First-principles data

Q: What does r²SCAN give for ternary skutterudite Ge₃Ir₂S₃?
A: The net magnetic moment μ is 0.00 μ_B/atom.

Task: estimate the r²SCAN result for rhombohedral Rb₄SrI₆ (#167).
Answer: net magnetic moment μ 0.00 μ_B/atom

In the lab, Ba2NiReO6 (Fm-3m) shows a saturation moment per atom of 0.1 μB. In the lab, Ba2NiReO6 (six-layer hexagonal, P3m1) shows an ordered moment of 1.6 μB (for Ni, along c, neutron powder diffraction).
Task: estimate the r²SCAN result for cubic Ba₂NiReO₆ (#225) (remark: the magnetic order is undecided).
Answer: maximum on-site magnetic moment 1.70 μB, saturation magnetization 0.27 T, absolute spin polarisation at the Fermi level 100 % and FM stabilisation energy against the most favourable competing order 2 meV per magnetic atom

Task: estimate the r²SCAN result for monoclinic Mg₄Al₃Cr₄AsS₁₆ (#10).
Answer: elastic shear modulus 36 GPa and tensile modulus 95 GPa

Q: What does r²SCAN give for CsCl-type LiPd (Pm-3m)?
A: The computed bandgap energy is 0.00 eV.

Task: estimate the a search for surface states (r2SCAN) result for trigonal AlGeTe₃ (#162).
Answer: computed extent of unoccupied surface states into the band gap 0.00 eV, computed extension of filled surface states into the gap from the valence band edge 0.00 eV and computed total in-gap energy width of surface states 0.00 eV

Q: What does r²SCAN give for orthorhombic LaPm₂Si₄(100) surface (#71)?
A: The work function is 3.27 eV.

Q: What does HSE give for orthorhombic CaSnO₂ (#59)?
A: The computed minimum direct energy gap is 1.26 eV and the computed E_gap with SO coupling is 1.11 eV.